DFT results

BiSb3S4Te2 (Cm), uniaxially strained by +2% along [010], zero transverse strain by r²SCAN+D3(BJ) (remark: without LO-TO splitting) => highest phonon wavenumber at q = 0 (without LO–TO splitting) 264 cm-1
SiP (R3m), 4 GPa by HSE12s (remark: doubtful: so small a gap may close between the k-points) => calculated band-gap energy 0.0 eV; vs lab value: SiP (Cmc21) at ambient pressure: band gap 1.71 eV
SrMgPd2Zn2 (P-3m1) by LDA => density of states within about 0.2 eV of the Fermi energy 0.416 states/eV per atom
In2BiSbSe4 (P2/m), (001)-plane biaxial strain: +1.6% by LDA => calculated band-gap energy 0.0 eV